First-principles data

crystal & symmetry & case & experiment & theory & remark & result \\
\hline
Rh2IrSb & I4/mmm & on the lattice of Rh2CoSb & - & PBEsol+SOC & - & calculated Eg 0.0 eV \\
Cs2HgBr (cesium mercury bromide) & Cmcm, orthorhombic & - & - & HSEsol & - & calculated Eg 0.0 eV \\
CdSe (cadmium selenide) & P42/mnm, tetragonal & [110]–[001] shear strain: +2.4% & - & HSE06 hybrid DFT & - & mean nearest-neighbour (NN) spacing 2.633 angstrom; minimum first-shell distance around Se 2.631 angstrom; largest Se–ligand distance in the first coordination shell 2.695 angstrom \\
Co1 Fe1 Hf1 Mn2 Si4 Zr1 & P2, monoclinic & - & - & r2SCAN meta-GGA & - & net magnetic moment μ 0.8 μB per atom \\
MgHgZn2S4 (magnesium mercury zinc sulfide) & R3m, rhombohedral & +1.2% isotropic strain within the (0001) plane & - & DFT (PBEsol) & - & lowest zone-center optical phonon frequency (negative if imaginary) 31.14 cm-1 \\
intermetallic RuNi2Al3 & P4/mmm, tetragonal & - & - & r2SCAN meta-GGA & - & bulk resistivity at room temperature 9 μΩ·cm \\
K2AlInTe4 (potassium aluminum indium telluride) & I-42m, tetragonal & - & - & DFT (PBEsol) & - & harmonic average of the effective mass of holes over crystal directions 0.597 m_e; Voigt–Reuss–Hill shear modulus 12.25 GPa; E_Hill 30.51 GPa; second-order elastic constant C11 32.82 GPa; second-order elastic constant C12 12.62 GPa \\
intermetallic Zr2VRh & P4/mmm, tetragonal & lattice parameters set to Ta2VRh values & - & DFT (PBEsol) & - & lowest zone-center optical phonon frequency (negative if imaginary) 138.8 cm-1 \\
Ca3N2 (calcium nitride) & P-3m1, trigonal & -1.2% isotropic strain within the (10-10) plane & unstrained Ca3N2 (α, anti-bixbyite, Ia-3): band gap 1.55 eV & TPSSh & - & calculated Eg 2.4 eV \\
CaAuSb (calcium gold antimonide) & P63mc, hexagonal & - & CaAuSb (P63/mmc): volume 23.85 Å³/atom (diffraction) & DFT (PBEsol) & - & volume 24 Å3/atom \\
Mo2Cr3Fe & R-3m & -1.5% uniaxial strain along [11-20] & - & r2SCAN meta-GGA & - & density of states N(E) averaged over approximately EF ± 0.2 eV 1.325 states/eV per atom; strain energy 2.348 meV/atom; σ (uniaxial, tension positive) -4.232 GPa \\
Au2 Hg1 S3 Si1 Te1 & Cm, monoclinic & - & - & optB86b-vdW & doubtful: it relaxed to a cell whose proportions differ from the given one's by over 8% & volume 24 Å3/atom \\
stannite Cu2HgSiTe4 & I-42m & +3% biaxial strain in the (110) plane & - & DFT-LDA & - & strain energy 15.30 meV/atom; avg. in-plane stress (+ = tension) 2.952 GPa \\
Se1 Sn3 Te2 & Immm, orthorhombic & - & - & r2SCAN meta-GGA & - & formation enthalpy -0.3 eV per atom \\
CdHg3Te4 (cadmium mercury telluride) & Amm2, orthorhombic & - & - & revPBE0 & - & volume 36 Å3/atom \\
BaCu3O4 (barium copper oxide) & Cmmm, orthorhombic & uniaxial [001] strain of +1.5% & - & sX-LDA & doubtful & highest spin moment of any atom 0.778 μB \\